Computed values

| crystal | symmetry | system | measured | method | remark | result |
|---|---|---|---|---|---|---|
| α-quartz SiO2 | P3121 | at 2 GPa | SiO2 (P42/mnm) at ambient pressure: optical gap = 8.75 eV (single crystal, 290 K, optical absorption threshold) | DFT-PBEsol | - | theoretical minimum direct band gap 6.096 eV |
| AlBNAs | R3m | -2% uniaxial strain along [0001] | - | DFT-HSE06 | - | theoretical energy gap 1.13 eV |
| Na7LiO4 | P-43m | - | - | DFT-PBE | doubtful: the cell and its end members may not have kept one structure | energy relative to the composition-weighted average of Li2O and Na2O in their Fm-3m forms 43.85 meV/atom |
| B4 ZnO | - | +1.5% uniaxial strain along [0001] | unstrained ZnO (P63mc): highest zone-centre phonon = 551.7 cm⁻¹ (single crystal, 10 K, inelastic neutron scattering) | DFT-PBEsol | without LO-TO splitting | highest phonon wavenumber at q = 0 (without LO–TO splitting) 534 cm⁻¹ |